First-principles data

Ge4STe3 in Pm (+1.5% biaxial strain in the (001) plane) was studied in rev-vdW-DF2, where its mean atomic volume equals 27.2 Å3/atom.

FeGe2 in Fmmm (at 5 GPa) was studied in DFT (PBEsol), where its mean atomic volume equals 13.4 Å3/atom.

SnSSe in P3m1 (P3m1 atomic arrangement with 40% mixed pairs) was studied in PET-OMat-S+D3(BJ) (machine-learned potential), where its mean atomic volume equals 24.1 Å3/atom.

C1b MnNiSb was studied in DFT (PBEsol), where its mean atomic volume equals 16.4 Å3/atom. Experimentally, MnNiSb (F-43m) has a volume of 17.23 Å³/atom (diffraction).

Ta2SiGe in Pmm2 (uniaxial strain ∥ [010]: +0.5%) was studied in DFT (PBE), where its mean atomic volume equals 16.6 Å3/atom.

Within DFT (PBEsol), half-Heusler BiCuMg in F-43m is found to have a mean atomic volume of 21.2 Å3/atom.

Within DFT (PBEsol), TiZr2HfO8 in I-42m (biaxial ε_∥ = -2%, (110) plane) is found to have a mean atomic volume of 10.7 Å3/atom.

Within DFT (PBEsol), SnGe3Si2N8 in Pm is found to have a mean atomic volume of 12.3 Å3/atom.